Calculations on 1T'-TaTe₂ with r²SCAN+D4 yield a theoretical density of 8.92 g/cm^3, a formation energy ΔE_cp relative to the most competing phases of -41 meV/atom and a total DOS at the Fermi energy of 0.35 per eV per atom. Experimentally, TaTe2 (C2/m) has a density of 9.4 g/cm³. With r2SCAN, we obtain for HfV2Ga4 (I4/mmm) a calculated band gap of 0.00 eV. In experiments on it, the band gap is 0 eV (a metal, no gap). Calculations on NiW4Mo3S14 (R3) with r²SCAN+rVV10 yield a net spin moment of 0.00 Bohr magnetons per atom. With r2SCAN, we obtain for RaHfN2 (P4/nmm) a mean atomic volume of 18.7 Å^3/atom. Calculations on PrCu₁₆Zn₇AlGe₇S₃₂ (Cm) with B3LYP yield a formation energy of -0.68 eV/atom. Calculations on KY₆O₆ (I4/mmm) with r²SCAN+rVV10 yield a mean atomic volume of 24.3 Å^3/atom. Calculations on Li₈Ti₁₂B₃₂F (P-6m2) with r2SCAN yield an equilibrium crystal shape (ECS) elongation of 1, a Wulff shape flatness of 12.11, a largest {hkl} Wulff area fraction of 85 %, an average surface energy of the equilibrium crystal shape of 0.62 J m-2 and a sphericity Ψ of the equilibrium particle shape of 0.40. Calculations on a (001)-oriented GeNb₂Mo₂S₈ surface (Cmce) (against: TiO2) with HSE06, as a correction to r²SCAN yield an ionization energy (HSE06) of 4.99 eV and a HSE06 electron affinity of 3.87 eV. With HSE06, we obtain for CaN₂ (I4/mmm) a calculated direct band gap of 1.58 eV. Calculations on Zr₈Al₄C₇S₅ (P3m1) with r2SCAN yield a net spin moment of 0.00 Bohr magnetons per atom. With r²SCAN, averaged at 300 K, over all directions, we obtain for MgSnF₆ (R-3) an average hole effective mass of 12.05 m0. Calculations on MgRhIn₂ (Fm-3m) with r²SCAN+rVV10 yield a mean atomic volume of 18.0 Å^3/atom.